Calculated properties

| Compound | Space group | System | Theory | Volume [Å³ per atom] | expt. |
|---|---|---|---|---|---|
| Ge2 W1 | I4/mmm, no. 139 | at 1.5 GPa | PET-MAD-S 1.6 (machine-learned potential) | 14.9 | - |
| CsPbBr2Cl | P4/mmm | - | AM05 | 39.4 | - |
| antiperovskite Mn3InC | - | - | DFT (PBE) | 12.3 | - |
| ordered Zr0.5Ti0.5O2 | Cm, no. 8 | - | DFT (PBEsol) | 13.2 | - |
| ordered HfSn0.5Si0.5O4 | P-1, no. 2 | -0.5% equibiaxial strain in (010) | DFT (PBEsol) | 11.0 | - |
| Ba2 Nb1 O6 Sn1 | P4/mmm, no. 123 | -0.75% equibiaxial strain in (001) | DFT (PBE) | 14.8 | - |
| ordered WS0.75Se1.25 | Cm, no. 8 | ordered Cm structure with 45% unlike-atom pairs | PBE+D3(BJ) | 19.0 | - |
| K2 O9 Ti3 V1 | C2/m, no. 12 | - | PBE+U | 13.8 | - |
| Al4 Co1 Ni3 | R-3m, no. 166 | - | DFT (PBEsol) | 11.6 | - |
| BiGaO3 | C2/m | - | PET-OMat-S (machine-learned potential) | 13.8 | - |
| ordered LiTa0.5Nb0.5O3 | R-3, no. 148 | -1% equibiaxial strain in (0001) | DFT (PBE) | 10.7 | - |
| CrPbO4 | Cmmm | - | MACE-MPA-0 (machine-learned potential) | 12.2 | CrPbO4 (P21/c): volume = 14.62 Å³/atom (diffraction) |
| Cd1 N2 Si1 | P3m1, no. 156 | at 3 GPa | PET-MAD-S 1.6 (machine-learned potential) | 11.9 | - |
| NaCl-type NaI | - | - | DFT-LDA | 30.5 | volume = 33.90 Å³/atom (diffraction) |
| Cu1 Y1 | Pm-3m, no. 221 | at 2 GPa | SevenNet-0 (machine-learned potential) | 20.5 | - |
| Sc2Mg | P63/mmc | - | PET-MAD-S 1.6 (machine-learned potential) | 24.5 | - |